crystal, space group, expt., theory, result
Sr₂Ag₅Al₃, Ibam, -, r²SCAN, absorption of a small sphere in water (400 to 700 nm) 24 μm²/μm³; absorption of a small sphere in water (700 to 1350 nm) 4.0 μm²/μm³
Ba₄P, Fdd2, -, r2SCAN+rVV10, mean Bader charge (Ba) 0.50 e; mean Bader charge (P) -2.00 e
Sr₃Bi₂O, Pbam, -, r2SCAN+rVV10, mean Bader basin volume (Sr) 20.7 Å³; mean Bader basin volume (Bi) 50.0 Å³; mean Bader basin volume (O) 20.1 Å³
Sr₂FeCrAsO₃, P4/nmm, -, HSE06, calculated band gap 1.2 eV
K₃AgCd₂F₉, P3̄m1, -, r²SCAN, formation energy -2.4 eV/atom
Mg5Au2, C2/c, -, r²SCAN, resistivity times mean free path along worst axis 21.8 ×10⁻¹⁶ Ω m²
La₈As₄PS₃, R3̄m, -, r2SCAN+rVV10, elastic constant (C11) 136 GPa; elastic constant (C12) 41.7 GPa; elastic constant (C13) 57.2 GPa; elastic constant (C33) 117 GPa; elastic constant (C44) 63.2 GPa; elastic constant (C14) -22.3 GPa
YBi₅, Cmmm, -, r2SCAN+rVV10, absorption of a small sphere in water (400 to 700 nm) 11 μm²/μm³; absorption of a small sphere in water (700 to 1350 nm) 2.8 μm²/μm³
La₅CO₄, Immm, -, r²SCAN, field gradient Vzz (C) 0.77 ×10²¹ V/m²; field gradient's asymmetry (C) 0.44
TiMnCoPt, F-43m, -, r²SCAN, colour CIELAB (L*) 80; colour CIELAB (a*) -1; colour CIELAB (b*) 1; colour CIELAB (C*) 2
V₅C₂, C2/c, -, r²SCAN, states at the Fermi level 0.39 per eV per atom
LaMg₆Ag₄, P6̄m2, -, r²SCAN, bulk modulus 56 GPa
Li₅SbO₅, C2/m, -, r²SCAN, hole mass (along c) 0.93 m_e; hole mass (along b) 3.5 m_e; hole mass (normal to the bc plane) 4.4 m_e
Tl3AsSe4, Pnma, -, r2SCAN+rVV10, calculated least direct gap 0.99 eV; calculated band gap with spin-orbit coupling 0.87 eV
Ba3NiNb2O9, P-3m1, "ordered moment 1.81 μB (for Ni, 2 K, neutron powder diffraction)", r2SCAN+U, largest spin moment within a sphere 1.73 μB
Bi₂O₂BrCl, P4mm, -, r2SCAN+rVV10 shifted to the HSE06 gap, refractive index at long wavelengths 2.39; electronic permittivity 5.72; refractive index at 589 nm 2.49; birefringence at long wavelengths 0.179; birefringence at 589 nm 0.202; Abbe number 19